Within r2SCAN+rVV10, the (102) chalcopyrite BeCN2 surface is found to have an E_surf of 2.34 J m⁻².
Within r2SCAN+D4, orthorhombic TiTe5 (Cmcm) is found to have a formation enthalpy of -0.41 eV per atom.
rhombohedral Li2Ge2Te3 (R-3m) was studied in r2SCAN, where its shear modulus of elasticity equals 28 GPa and its E equals 69 GPa.
Within PBEsol, monoclinic Zr4MgN6 (C2/m) is found to have an incompressibility of 187 GPa.
Within r2SCAN, trigonal Al3RuNi2 (P-3m1) is found to have a calculated energy band gap of 0.00 eV.
Within HSE06, tetragonal MgCuAgGeTe4 (I-4) is found to have a calculated smallest valence-to-conduction band separation at the same k-point of 1.08 eV.
tetragonal AlFeN2 (P-4m2) was studied in r2SCAN, where its volume equals 10.8 A^3/atom.
Within r2SCAN with the coupling to phonons, trigonal Sc3SeS2 (P-3m1) is found to have a γ (r2SCAN) of 13.21 mJ/(mol K²).
Within r2SCAN, rhombohedral Tc3Mo3NaTe6Se2 (R3) (carriers: holes, per-atom: 0.1) is found to have a r2SCAN superconducting transition temperature at a doping of 0.1 holes per atom of 24.1 K, a superconducting Tc from an anisotropic r2SCAN calculation at a hole concentration of 0.1 per atom of 23.5 K, a r2SCAN λep at a hole doping of 0.1 h⁺/atom of 2.09 and an Allen–Dynes log-average phonon frequency (0.1 holes/atom, r2SCAN) of 11.2 meV.
MoNS (R-3m) was studied in r2SCAN+rVV10, where its shear modulus of elasticity equals 48 GPa and its E equals 121 GPa.
Within r2SCAN+rVV10, orthorhombic YB (Cmcm) is found to have a mass per unit volume of 4.53 g/cc, a formation energy ΔEcp relative to the most competing phases of 28 meV/atom, a cohesive energy per atom of 5.78 eV per atom and a N(EF) of 0.61 per eV per atom.
trigonal Mo2HfO8 (P-3m1) was studied in HSE06, where its calculated smallest valence-to-conduction band separation at the same k-point equals 4.80 eV.
monoclinic TaOCl3 (P21/m) was studied in r2SCAN+rVV10, where its net spin moment equals 0.00 μ_B/atom.
orthorhombic Nb6Ta2B (Cmcm) was studied in r2SCAN, where its volume equals 16.5 A^3/atom.
Within r2SCAN+U, Cu2Ta4O11 (P212121) is found to have a calculated smallest valence-to-conduction band separation at the same k-point of 2.13 eV.
Within r2SCAN+U, tetragonal MoWO4 (P-421m) is found to have a formation enthalpy of -2.10 eV per atom.
rhombohedral Mg2BN2Cl (R-3m) (temperature: 300) was studied in Boltzmann equation in the hybrid HSE06, where its orientation-averaged phonon thermal conductivity at 300 K calculated with the HSE06 hybrid functional equals 8.6 W/(m·K), its lattice thermal conductivity along the least conductive direction at 300 K (BTE, HSE06) equals 4.98 W/(m·K), its lattice thermal conductivity anisotropy ratio κ_max/κ_min at 300 K (BTE, HSE06) equals 2.08, its avg. phonon linewidth/frequency (300 K, BTE, HSE06) equals 1.76 % and its relative weight of the Wigner coherence term in κ_lat at 300 K (BTE with the HSE06 hybrid functional) equals 2.82 %.
tetragonal V2ZnK2O7 (P-421m) was studied in r2SCAN+U, where its incompressibility equals 42 GPa.
Within r2SCAN, Zr3B2N2 (P-6m2) is found to have a shear modulus of elasticity of 175 GPa and an E of 427 GPa.
Within r2SCAN+rVV10, Li8Cu3HgGe4 (P-43m) is found to have an incompressibility of 65 GPa.
Within r2SCAN+rVV10, orthorhombic Mg6Li8Rb5H8F17 (Cmmm) is found to have an incompressibility of 64 GPa.
Within r2SCAN, hexagonal ScTbB4 (P6/mmm) is found to have a volume of 11.1 A^3/atom.
NiAs-type MgTe (temperature: 300) was studied in HSE06, where its κL along the highest-κL direction (BTE, HSE06, 300 K) equals 3.28 W/(m·K), its Tr(κL)/3 of the isotope-pure crystal at 300 K from the phonon Boltzmann equation with HSE06 equals 2.57 W/(m·K), its relative contribution of four-phonon processes to the scattering of heat-carrying modes at 300 K, from the Boltzmann transport equation with HSE06 equals 8.6 %, its Λ at κ_cum/κL = 0.5 (HSE06 phonon BTE, 300 K) equals 11.9 nm, its lattice thermal conductivity κa at 300 K (Boltzmann transport, HSE06 hybrid functional) equals 2.17 W/(m·K) and its lattice thermal conductivity κb at 300 K from HSE06 BTE calculations equals 2.17 W/(m·K).
tetragonal Sn2Mn (I4/mcm) was studied in r2SCAN, where its incompressibility equals 56 GPa.
monoclinic Lu3Ca2N4 (C2/m) was studied in r2SCAN, where its mass per unit volume equals 7.66 g/cc, its formation energy ΔEcp relative to the most competing phases equals 83 meV/atom and its cohesive energy per atom equals 5.60 eV per atom.
Sc2SnSe4 (R-3m) (gap: HSE06) was studied in Meep, on r2SCAN+rVV10 with the gap of HSE06, where its reticle-induced offset in best focus between two pitches equals 11.0 nm and its contrast for dense lines and spaces on the mask equals 93.6 %.
Within HSE06+D3, rhombohedral Bi2CaNa4 (R-3m) is found to have a formation enthalpy of -0.61 eV per atom.
LiBeSb (F-43m) was studied in r2SCAN, where its volume equals 17.0 A^3/atom. Measurements on LiBeSb (P63mc) find a volume of 16.78 Å³/atom (diffraction).
tetragonal Zr2PbO2 (I4/mmm) was studied in r2SCAN (remark: the magnetic order is undecided), where its net spin moment equals 0.00 μ_B/atom.
Within HSE06+D3, BF3 (Cmcm) is found to have a net spin moment of 0.00 μ_B/atom.
Within AMSET, without screening, in r2SCAN with spin-orbit coupling, marcasite FeTe2 (Pnnm) (temperature: 300, carriers: electrons, doping: 19) is found to have an electron mobility at 300 K (AMSET) of 54 cm²/Vs, a Seebeck coefficient calculated with AMSET at 300 K and an electron concentration of 10¹⁹ cm⁻³ of -374 uV/K and a maximum n-type power factor at 300 K (AMSET) of 28.3 μW/(cm K²). Experimentally, it has an electron mobility of 1 cm²/(V s) (orthorhombic).
cubic Co3ZnTe4 (P-43m) was studied in r2SCAN, where its mass per unit volume equals 5.79 g/cc, its formation energy ΔEcp relative to the most competing phases equals 109 meV/atom and its cohesive energy per atom equals 3.22 eV per atom.